First-principles data

formula, symmetry, case, method, remark, result, experiment
(10-10) MgCd2S3 surface, P-3m1, slab thickness = 9.8 Å, GGA-PBEsol, -, ionization potential (IP) 5.15 eV, -
epsilon-FeSi-type nickel monosilicide, -, "Co incorporated on the Si sublattice, sublattice concentration 1/16", GGA-PBEsol, -, substitution energy E_sub -1.06 eV, -
(11-20) RbScTe2 surface, R-3m, slab thickness = 6.4 Å, HISS, -, theoretical minimum direct energy gap 1.982 eV, -
(010) arsenopyrite-type iridium pernitride surface, -, slab thickness = 7.3 Å, rMS-RPBEl, -, theoretical bandgap energy 0.00 eV, -
(10-10) Y3Se2 surface, R-3c, slab thickness = 7.9 Å, HSEsol, -, theoretical bandgap energy 0.00 eV, -
WFePd6, P4/mmm, "Ni incorporated on the Fe sublattice, sublattice concentration 1/4", GGA-PBEsol, doubtful, DOS within ~0.4 eV of E_F 0.923 states/eV per atom; spin polarization around the Fermi energy -25.52 %; M_tot per cell 12.12 μ_B; largest local spin magnetic moment μ_spin 3.359 μ_B, -
(11-20) InGa3N2As2 surface, R3m, slab thickness = 9.1 Å, r²SCAN, -, electron affinity χ 4.51 eV, -
V8N, P42/mnm, -, DFT-LDA, doubtful: it includes the strain energy of another functional's geometry, formation energy per atom -0.47 eV per atom, -
Y4ZnAl3, P4/mmm, -, HSE, -, formation energy per atom -0.48 eV per atom, -
(10-10) Mg2HfPt3 surface, P-3m1, slab thickness = 3.9 Å, r²SCAN, doubtful, work function 3.66 eV, -
copper indium sulfide (CuInS2), Pna21, -, GGA-PBEsol, without LO-TO splitting, top zone-centre optical mode 327 cm^-1, CuInS2 (I-42d): highest zone-centre phonon 328 cm⁻¹ (infrared spectroscopy)
In5AlN5As, P3m1, "Ge incorporated on the Al sublattice, sublattice concentration 1/4", r2SCAN+rVV10, -, substitution energy E_sub 3.24 eV, -